Computed values

* phi-AgIn2 in I4/mcm, #140: PW91 (remark: doubtful: it includes the strain energy of another functional's geometry) heat of formation 0.0 eV/atom
* AuIn2Sn in P-6m2, #187: MACE-MPA-0 (machine-learned potential) heat of formation 0.0 eV/atom
* NbMoRuC in P-6m2: PBEsol heat of formation -0.2 eV/atom
* β-GaNi: PBE (remark: doubtful: it includes the strain energy of another functional's geometry) heat of formation -0.3 eV/atom; vs measured: formation enthalpy -89.81 kJ/mol (powder, 298 K, direct synthesis calorimetry)
* Pb3SrTe4 in Pm-3m, #221: PBE heat of formation -0.7 eV/atom
* Br4Cl2Cs2Sn in I4/mmm, #139: optB88-vdW heat of formation -1.7 eV/atom
* Al3PSb2 in Imm2, #44: LDA heat of formation -0.3 eV/atom
* cesium hexachlorogermanate (Cs2GeCl6) in Fm-3m, #225: LDA heat of formation -1.7 eV/atom; vs measured: formation enthalpy -1451 kJ/mol (single crystal, 298 K)
* C15 CaPt2 in Fd-3m: LDA+SOC (remark: doubtful: it includes the strain energy of another functional's geometry) heat of formation -0.9 eV/atom
* ordered Ta0.5Nb0.5C in P-6m2, #187: LDA heat of formation -0.2 eV/atom
* Cu2TaTi in P4/mmm, #123: PBEsol heat of formation 0.1 eV/atom
* TaMoW2 in P4/mmm: PBE heat of formation -0.1 eV/atom